Compound	Symmetry	System	Functional	Calculated lowest direct band-gap energy E_dir [eV]	measured
GaAl2Sb3	Imm2	+2.25% uniaxial strain along [010]	mBJ	1.478	-
AsIn₄P₂Sb	Pmm2	-	PBEsol0	0.498	-
CdZn3S2Te2	Cmm2	+1% biaxial strain in the (010) plane	HSE06@PBE	1.520	-
Cl₈Na₂Zr₃	R3m	-	GGA-PBEsol	0.501	-
alpha-quartz GeO₂	P3₂21	-	LDA	3.370	band gap 6.6 eV (hexagonal, quartz type)
hexagonal CsMgCl3	P63/mmc	-3% biaxial strain in the (0001) plane	HSE	6.653	unstrained CsMgCl3 (P63/mmc): band gap 8.5 eV
ordered Mg₀.₂Zn₀.₈O	Cm	(100)-plane biaxial strain: +0.5%	HSE06@PBE	2.894	Mg0.2Zn0.8O (alloy, Fm-3m): smallest direct gap 4.73 eV (film, abstract says band gap)
GeO₈Si₂Sn	Cmmm	(001)-plane biaxial strain: -0.8%	SCAN	2.906	-
BeSO4	I-4	-3% uniaxial strain along [110], other dimensions held	GGA-PBEsol	7.244	-
AsCsF₆	R3̄	-	GLLB-SC	8.655	-
InNbO₆Pb₂	Amm2	-	HSE	4.012	-
MoS₃SeW	Cm	-	r²SCAN+rVV10	1.436	-
F₆LiMg₂Na	Amm2	+2% biaxial (100) strain at constant perpendicular cell length	WC	6.865	-
CaGaGeH	P3m1	+2% biaxial strain in the (0001) plane, other dimensions held	r²SCAN	0.897	-
ordered CdSe₀.₄Te₀.₆	I4̄m2	-	RPBE	0.525	-
AlIn₂N₃	Cmc2₁	-	HSE06@PBE	1.448	-